{"compound": "Li₃BaF₅", "space_group": "R3m, #160", "method": "DFT-r2SCAN", "formation energy [eV/atom]": -3.46}
{"compound": "CsNaLu₂O₄", "space_group": "R3̄m, #166", "method": "DFT-HSE06", "formation energy [eV/atom]": -2.75}
{"compound": "Ti₃Mo₂Al₃", "space_group": "Pn3̄m, #224", "method": "DFT-PBE", "formation energy [eV/atom]": -0.17}
{"compound": "Co2NiCu2", "space_group": "R-3m", "method": "DFT-r2SCAN", "formation energy [eV/atom]": 0.07}
{"compound": "β-Zn₂V₂O₇", "method": "DFT-PBE", "formation energy [eV/atom]": -2.02}
{"compound": "tetragonal perovskite RbTaO₃", "method": "DFT-r2SCAN", "formation energy [eV/atom]": -2.83}
{"compound": "Tl2Hg3Ge2Se8", "space_group": "C2", "method": "r2SCAN+rVV10", "formation energy [eV/atom]": -0.35}
{"compound": "LuNi3Si2", "space_group": "P6/mmm", "method": "DFT-r2SCAN", "formation energy [eV/atom]": -0.73}
{"compound": "Sr₂Mn₃Bi₂O₂", "space_group": "I4/mmm, #139", "method": "DFT-r2SCAN", "formation energy [eV/atom]": -1.37}
{"compound": "Sb₃(C₂O₄)₂Cl₅", "space_group": "P1, #1", "method": "r2SCAN+D4", "formation energy [eV/atom]": -1.14}
{"compound": "florenskyite (TiFeP)", "method": "DFT-PBE", "formation energy [eV/atom]": -1.08}
{"compound": "SrBiO₃", "space_group": "I4/m, #87", "method": "r2SCAN+rVV10", "formation energy [eV/atom]": -2.02}
{"compound": "LuOCl", "space_group": "Pmmn, #59", "method": "r2SCAN+rVV10", "formation energy [eV/atom]": -3.37, "lab value": "LuOCl (R-3m): formation enthalpy = -987.3 kJ/mol (solution calorimetry in 1.000 N HCl)"}
{"compound": "LiHfPtIn", "space_group": "F4̄3m, #216", "method": "DFT-PBE", "formation energy [eV/atom]": -0.72}
{"compound": "Rb₃CuSnO₅", "space_group": "P2₁/m, #11", "method": "r2SCAN+rVV10", "formation energy [eV/atom]": -1.51}
{"compound": "Si5N2Te2Cl10", "space_group": "P1", "method": "r2SCAN+D4", "formation energy [eV/atom]": -1.16}
{"compound": "MoOs₃Si₂", "space_group": "P4/mmm, #123", "method": "DFT-r2SCAN", "formation energy [eV/atom]": -0.26}
{"compound": "Pa₂Ru₃Si", "space_group": "R3̄m, #166", "method": "DFT-r2SCAN", "formation energy [eV/atom]": -0.72}
{"compound": "RbAg₃Cd(CN)₆", "space_group": "P312, #149", "method": "DFT-r2SCAN", "formation energy [eV/atom]": 0.21}
{"compound": "Ba₅La₂Cr₂O₁₁", "space_group": "I4/mmm, #139", "method": "r2SCAN+U", "formation energy [eV/atom]": -3.01}
{"compound": "NaAgFe2O4", "space_group": "P-3m1", "method": "r2SCAN+U", "formation energy [eV/atom]": -1.48}
{"compound": "NiPt2Al3", "space_group": "P-3m1", "method": "DFT-r2SCAN", "formation energy [eV/atom]": -0.90}
{"compound": "KTl₂SbO₆", "space_group": "C2/m, #12", "method": "rev-vdW-DF2", "formation energy [eV/atom]": -1.16}
{"compound": "TiTa₃Se₂", "space_group": "P4mm, #99", "method": "DFT-r2SCAN", "formation energy [eV/atom]": -0.70}
{"compound": "ZrTiNb", "space_group": "P3m1, #156", "method": "DFT-PBE", "formation energy [eV/atom]": 0.09}
{"compound": "Na₂TiN₂", "space_group": "Ibam, #72", "method": "HSEsol", "formation energy [eV/atom]": -0.83}
{"compound": "BaVF₄", "space_group": "Cmc2₁, #36", "method": "r2SCAN+U", "formation energy [eV/atom]": -3.61}
{"compound": "monoclinic HfMo₂O₈", "space_group": "C2/c, #15", "method": "DFT-r2SCAN", "formation energy [eV/atom]": -2.55}
{"compound": "Ca₂MgBr₆", "space_group": "P3̄1m, #162", "method": "r2SCAN+rVV10", "formation energy [eV/atom]": -2.09}
{"compound": "Ta₂Si", "space_group": "P6₂22, #180", "system": "ISPIN = 1", "method": "DFT-PBE", "formation energy [eV/atom]": -0.56, "lab value": "Ta2Si (I4/mcm): formation enthalpy = -125.5 kJ/mol (298 K)"}
{"compound": "FeVF6", "space_group": "R-3", "method": "DFT-HSE06", "formation energy [eV/atom]": -3.03}
{"compound": "CsRbCo₂O₆", "space_group": "Pmc2₁, #26", "method": "DFT-r2SCAN", "formation energy [eV/atom]": -1.08}